DFT results

NaLiMgS₂ [P3m1] by PET-MAD-S 1.6 (machine-learned potential) (remark: without LO-TO splitting) => ω_max(Γ) 404 cm⁻¹
CaBeSi₂As₄ [I4̄] by PET-MAD-S 1.6 (machine-learned potential) => second-order elastic constant C44 24.73 GPa, ν_VRH 0.390, polycrystalline longitudinal elastic wave velocity v_l 4.579 km s⁻¹, isotropic aggregate V_S 1.946 km s⁻¹, Debye temperature from elastic wave velocities 230.8 K
AlRuGa [Cmcm] by DFT-HSE06 (remark: doubtful) => calculated energy gap 0.3 eV
Ti₃S₂Se₄ [P3m1], (0001) in-plane biaxial strain of +1%, no out-of-plane cell relaxation by DFT-r2SCAN => calculated energy gap 0.0 eV
MgCu₂Ga [C2/m] by PET-OMAD-S (machine-learned potential) => volume 14 Å³ per atom
CdPbSe2 [P4/mmm] by DFT-r2SCAN (remark: without LO-TO splitting) => ω_max(Γ) 118 cm⁻¹
Ru₆ZnSi [P4/mmm] by rMS-RPBEl => average DOS within approximately ±0.2 eV of the Fermi level 1.029 states/eV per atom
AuPS₂ [Pm], biaxial ε_∥ = +2%, (100) plane by rVV10 (remark: without LO-TO splitting) => ω_max(Γ) 543 cm⁻¹
Ta₃GaB₃ [Imm2] by DFT-r2SCAN => formation enthalpy -0.5 eV/atom
ZnPbP2 [I-42d] by PET-OMAD-S (machine-learned potential) => wavenumber of the lowest-lying optical phonon at the Brillouin zone centre (negative if imaginary) 58.67 cm⁻¹, average κ_L at 300 K 12.43 W/(m K), phonon thermal conductivity perpendicular to the c-axis at 300 K 12.51 W/(m K), phonon thermal conductivity along the c-axis at 300 K 12.25 W/(m K), lattice thermal conductivity (κ_xx + κ_yy + κ_zz)/3 at 300 K with one isotope per element 12.72 W/(m K)
TiNb₂N₃ [P6₃/mmc] by HISS => average DOS within approximately ±0.4 eV of the Fermi level 0.262 states/eV per atom
ZnTiF₆ [Fm3̄m] by HISS => calculated energy gap 7.8 eV
ordered In₀.₆Al₀.₄As₀.₂Sb₀.₈ [R3m] by DFT-PBEsol => formation enthalpy -0.1 eV/atom
MgSn₈ [I4/mmm] by PBEsol+D3(BJ) => formation enthalpy -0.1 eV/atom
Ba2TlInSb2 [Cm] by DFT (LDA) (remark: doubtful: it includes the strain energy of another functional's geometry) => formation enthalpy -0.7 eV/atom
MgMn₂Au₃ [P4/mmm] by r²SCAN+rVV10 (remark: not the ground state) => formation enthalpy -0.4 eV/atom
LaAu₂Cd₂ [I4/mmm] by SOGGA => volume 22 Å³ per atom
Cd₂SiO₄ [I4/mmm] by vdW-DF3-opt2 => wavenumber of the lowest-lying optical phonon at the Brillouin zone centre (negative if imaginary) 96.97 cm⁻¹
Cs4TlICl4 [I4/m] by DFT-r2SCAN => volume 44 Å³ per atom
TiSTe [P63mc] by rVV10 (remark: without LO-TO splitting) => ω_max(Γ) 332 cm⁻¹
Rb₂AgCuTe₂ [P6̄m2] by GW (G0W0 from HSE06) => calculated energy gap 1.6 eV
NaZnSeH [R3̄m], (112̄0) in-plane biaxial strain of +1.5%, no out-of-plane cell relaxation by r²SCAN+SOC => strain energy 2.032 meV per atom, average in-plane stress (tensile positive) 1.152 GPa
ordered Ti₂BiSb₀.₅As₂.₅ [Pm] by DFT-HSE06 => volume 19 Å³ per atom
β-cristobalite SiO2 [I-42d], +4.5% shear strain between [110] and [001] by N12 (remark: without LO-TO splitting) => ω_max(Γ) 1181 cm⁻¹ [expt.: unstrained SiO2 (rutile (stishovite), P42/mnm): highest zone-centre phonon = 967 cm⁻¹ (Raman scattering)]
PtPd₂Au [P4/mmm] by EAM (force field) (remark: without LO-TO splitting) => ω_max(Γ) 189 cm⁻¹
ordered PtGeTe₀.₇₅S₀.₂₅ [R3] by PET-MAD-S 1.6 (machine-learned potential) => isotropic aggregate V_S 2.547 km s⁻¹, Debye temperature from elastic wave velocities 310.8 K
CdAlAsS [R3m] by PET-OMAD-S (machine-learned potential) => formation enthalpy -0.6 eV/atom
Sc₂PSe [C2/m] by DFT-PBEsol => average DOS within approximately ±0.4 eV of the Fermi level 0.378 states/eV per atom, maximum zone-centre vibrational frequency of the computational cell 312.8 cm⁻¹
CsLi₂Sb [Pmmn] by DFT-r2SCAN => volume 32 Å³ per atom
ordered Sr₀.₅Ca₀.₅IrFeGe₂ [C222] by DFT-r2SCAN => formation enthalpy -0.5 eV/atom
Zr₂NiSi₂ [Immm] by r²SCAN+rVV10 => formation enthalpy -1.0 eV/atom
In₂Ga₃P₃Te₃ [Pmm2] by DFT (LDA) => formation enthalpy -0.3 eV/atom